Calculated properties

At the revPBE level, LuPtNiSi2 in I4mm, no. 107 (remark: without LO-TO splitting) shows a highest-frequency Γ mode without LO–TO splitting of 354 cm-1.

According to PET-OMat-S (machine-learned potential), TiNbVSi6 in P2, no. 3 (remark: without LO-TO splitting) has a highest-frequency Γ mode without LO–TO splitting of 408 cm-1.

At the PBEsol level, BaSrSnTiO6 in Pmm2 (remark: without LO-TO splitting) shows a highest-frequency Γ mode without LO–TO splitting of 760 cm-1.

Measurements on Si0.5Ge0.5 (diamond-type random alloy, Fd-3m) find a highest zone-centre phonon of 490 cm⁻¹ (film, 300 K, Raman scattering). According to PET-OMAD-S (machine-learned potential), SiGe in P3m1 (-0.75% biaxial strain in the (0001) plane) (remark: without LO-TO splitting) has a highest-frequency Γ mode without LO–TO splitting of 462 cm-1.

According to PBE, In5BN6 in Cm, no. 8 (remark: without LO-TO splitting) has a highest-frequency Γ mode without LO–TO splitting of 660 cm-1.

At the PBEsol level, TaRuCo2 in P4/mmm, no. 123 (remark: without LO-TO splitting) shows a highest-frequency Γ mode without LO–TO splitting of 239 cm-1.

At the PBE level, FeSbAs in Pmn21, no. 31 ((001)-plane biaxial strain: -0.5%) (remark: without LO-TO splitting) shows a highest-frequency Γ mode without LO–TO splitting of 301 cm-1.

According to GFN1-xTB (tight binding), InGaN2 in P3m1 (remark: without LO-TO splitting) has a highest-frequency Γ mode without LO–TO splitting of 466 cm-1.